* Mg2MnO6Te (R3): r2SCAN+U ΔEf -2.20 eV per atom
* TmIr3B2 (P6/mmm), electrons: HSE06 thermoelectric power at room temperature and a carrier density of 1e+18 cm⁻³ -6 μV/K, thermoelectric power at room temperature and a carrier density of 1e+19 cm⁻³ -6 μV/K, thermoelectric power at room temperature and a carrier density of 1e+20 cm⁻³ -6 μV/K, thermoelectric power at room temperature and a carrier density of 1e+21 cm⁻³ -6 μV/K
* full-Heusler PbPd2Y: r2SCAN ΔEf -0.74 eV per atom
* VB3 (C2/m): r2SCAN electron-phonon interaction constant λel-ph 0.21, share of the total EPC constant due to the three lowest-frequency phonon branches 21 %, superconducting Tc 0.00 K, Tc (anisotropic) 0.00 K, phonon-enhanced Sommerfeld coefficient 2.2 mJ/(K² mol of formula units), N(EF) for both spins 0.19 per eV per atom
* γ-lithium thiophosphate: r2SCAN (remark: signs depend on the cell's orientation) electronic part of the linear electro-optic coefficient r42 -1.14 pm/V, electronic part of the linear electro-optic coefficient r51 -0.97 pm/V, electronic part of the linear electro-optic coefficient r13 -0.99 pm/V, electronic part of the linear electro-optic coefficient r23 -1.17 pm/V, electronic part of the linear electro-optic coefficient r33 1.52 pm/V
* Na2O7Se2 (P-1): r2SCAN one-dimensional rms displacement of Na atoms at 298 K 0.146 Å, one-dimensional rms displacement of Se atoms at 298 K 0.109 Å, one-dimensional rms displacement of O atoms at 298 K 0.140 Å
* BiDyPt (F-43m): r2SCAN arithmetic mean of the phonon frequencies 102 cm^-1, equivalent Debye temperature for the first phonon frequency moment 195 K, largest phonon DOS gap 0 cm^-1, vibrational energy at 0 K 18.9 meV/atom, specific heat at constant volume at 298 K 0.129 J/(g K)
* arsenic trioxide (P21): r2SCAN+rVV10 (remark: without LO-TO splitting) top zone-centre optical mode 830 cm^-1; vs measured: As2O3 (P21/c): highest zone-centre phonon = 814 cm⁻¹ (Raman)